Computed values

An O interstitial in Nb3B2 (P4/mbm, #127) was studied in MS2, where its excess volume of the cell with one added O atom over the pristine cell equals 7.5 Å^3.

SnAs2O7 (P2_1, #4) was studied in evGW0 from r2SCAN, where its minimum direct band gap (evGW0) equals 6.20 eV.

Within r2SCAN+U, Be4CuO5 (P4_2/mmc, #131) is found to have a computed Eg^dir of 1.89 eV.

A (110)-oriented surface of Ga3Pt9Er2 (C2/c, #15) was studied in DFT (r2SCAN), where its work function Φ equals 4.62 eV.

Within DFT (r2SCAN), RbHfO3 (Pm-3m) is found to have a ΔHf of -2.64 eV/atom.

Within DFT (r2SCAN), TiThO4 (I4_1/amd, #141) is found to have a density of 6.38 g/cc, a decomposition energy (negative if stable) of 33 meV atom⁻¹ and an E_coh of 7.39 eV/atom.

Within r2SCAN+D4, bismuth sesquioxide (Bi2O3) (Pnma, #62) is found to have a density of 8.73 g/cc. As measured, Bi2O3 (α, P21/c) has a density of 9.2 g/cm³ (directly measured density).

Ba2WO5 (Pnma) was studied in hybrid DFT (HSE06), where its computed electronic band gap equals 4.27 eV. In experiments on it, the band gap is 3.9 eV (powder, UV-vis diffuse reflectance).

A (0001)-oriented surface of skutterudite Ir2Sn3Te3 was studied in r2SCAN+rVV10, where its surface energy σ equals 1.16 J/m^2.

Within DFT (r2SCAN), BiTeO4 (Cc) is found to have a V/N of 14.0 Å³ per atom.

Ta13O33 (C2/m) was studied in DFT (r2SCAN) (remark: the magnetic order is undecided), where its net spin moment equals 0.02 Bohr magnetons per atom.

Pb4Ru4O13 (F-43m) was studied in r2SCAN+rVV10, where its net spin moment equals 0.00 Bohr magnetons per atom.

Within a hydrogen-like model (on r2SCAN+rVV10's band mass), Li replacing Be in Be3TeSe2 (P3m1, #156) (remark: a hydrogen-like estimate) is found to have a dopant acceptor ionization energy EA − EV of 0.11 eV and a deepest defect energy level (above the VBM or below the CBM, whichever is closer) of 0.11 eV.

Within r2SCAN+rVV10, Cs5As3O10 (C2/c, #15) is found to have a ΔHf of -1.83 eV/atom.

Within derived from a search for surface states (r2SCAN+rVV10), NaCl-type magnesium selenide is found to have a surface-to-bulk band gap ratio (semilocal DFT) of 99 %.

Within hybrid DFT (HSE06), In3YO6 (Ia-3, #206) is found to have a net spin moment of 0.00 Bohr magnetons per atom.